First-principles data

formula; space group; case; theory; result; expt.
CrF3; R-3c; -; rVV10; theoretical band gap 1.9 eV; -
HoIr; Pm-3m; -; PBE+D3; lattice constant a 3.372 Å; a = 3.383 Å (diffraction)
alpha-Ti3SiC2; -; -; revTPSS; "isotropic shear modulus 151 GPa; isotropic Young's modulus 359 GPa; isotropic Poisson's ratio 0.192; elastic constant C11 381 GPa; elastic constant C12 89.7 GPa; elastic constant C13 109 GPa"; shear modulus = 143.8 GPa, Young's modulus = 320 GPa (approximate value), Poisson's ratio = 0.2 (298 K)
α-Al2O3; R-3c; on the r2SCAN structure; B3LYP; theoretical least direct gap 8.60 eV; band gap = 9.0 eV (sapphire)
chalcopyrite InLiTe2; I-42d; at the r2SCAN+rVV10 geometry; DD-r2SCANH with spin-orbit coupling; theoretical band gap 2.5 eV; band gap = 1.5 eV (tetragonal, direct)
ureyite (CrNaSi2O6); -; -; BEEF-vdW; spin moment of Cr 2.41 μB; ordered moment = 2.3 μB (for Cr)
monazite NdPO4; -; -; AM05; volume 12 Å³ per atom; volume = 12.14 Å³/atom (diffraction)
BaV2O6·H2O; P212121; -; vdW-DF3-opt2; volume 13 Å³ per atom; -